| Crystal | Symmetry | System | expt. | Method | Remark | Result |
|---|---|---|---|---|---|---|
| O₃PbSn | #38 | (001) in-plane biaxial strain of -3.6% | unstrained O3PbSn (Fd-3m): volume 15.39 Å³/atom (diffraction) | AM05 | - | volume 14 Å³/atom |
| H₃Ru | #167 | - | - | revPBE | doubtful: it includes the strain energy of another functional's geometry | formation energy 0.5 eV/atom |
| Hf2Si2PI | P4mm | -2% uniaxial strain along [001] | - | AM05 | - | theoretical band gap 0.0 eV |
| ordered ZnS₀.₅Te₀.₅ | #156 | - | - | DFT-PBEsol | - | volume 23 Å³/atom |
| CdPbSSe | #25 | - | - | DFT (LDA) | doubtful: it includes the strain energy of another functional's geometry | formation energy -0.4 eV/atom |
| Sb₂SeTe₂ | - | freestanding sheet, uniaxial strain εxx = +3%, x ∥ shortest lattice vector | - | DFT-PBEsol | - | electron effective mass 0.10 m_e |
| hexagonal La₂O₃ | #164 | +1.5% uniaxial deformation along [11̄00] | - | MACE-MPA-0 (machine-learned potential) | - | energy relative to the unstrained cell 0.615 meV/atom; uniaxial stress, positive in tension 0.791 GPa |
| austenite (Fe) | - | - | Fe (Im-3m): longitudinal speed of sound 5950 m/s (polycrystal, electrolytic), transverse speed of sound 3240 m/s (293 K); Fe (bcc, Im-3m): Poisson's ratio 0.293; Fe (phase not stated): Debye temperature 464 K (calorimetric, from specific heat at very low temperatures) | DFT-PBE | not the ground state | Poisson's ratio (Hill average) 0.229; longitudinal speed of sound in a polycrystal 6.710 km/s; transverse speed of sound in a polycrystal 3.979 km/s; elastic Debye temperature 598.2 K |
| FeMnNi₉Pt | #156 | - | - | DFT-PBEsol | - | density of states within about 0.4 eV of the Fermi level 1.117 states/eV per atom; spin polarisation near the Fermi level -45.84 %; largest spin moment on one atom 3.315 μB |
| SnSi3O8 | C2 | at 5 GPa | - | DFT-PBE | - | hole mass (harmonic mean over directions) 2.646 m_e |
| HgSbSeS2 | - | sheet | - | DFT-PBEsol | - | electron affinity 4.8 eV |
| Y2Sc2AlN5 | Cm | - | - | revPBE | - | hole mass (harmonic mean over directions) 0.542 m_e |
| AlKNb₂O₆ | #123 | - | - | vdW-DF2 | doubtful: it includes the strain energy of another functional's geometry | formation energy -2.6 eV/atom |
| D03 Fe₃Ga | #225 | FM | - | vdW-DF-cx | doubtful: it includes the strain energy of another functional's geometry | formation energy -0.1 eV/atom |
| ordered Hf₀.₇₅Zr₀.₂₅O₂ | #25 | fixed Hf₃TiO₈ cell | - | SCAN | - | theoretical smallest direct gap 4.994 eV |
| BiFeV | #216 | - | - | DFT-PBEsol | - | elastic constant C44 16.58 GPa; Poisson's ratio (Hill average) 0.400; longitudinal speed of sound in a polycrystal 4.402 km/s; transverse speed of sound in a polycrystal 1.797 km/s; elastic Debye temperature 236.4 K |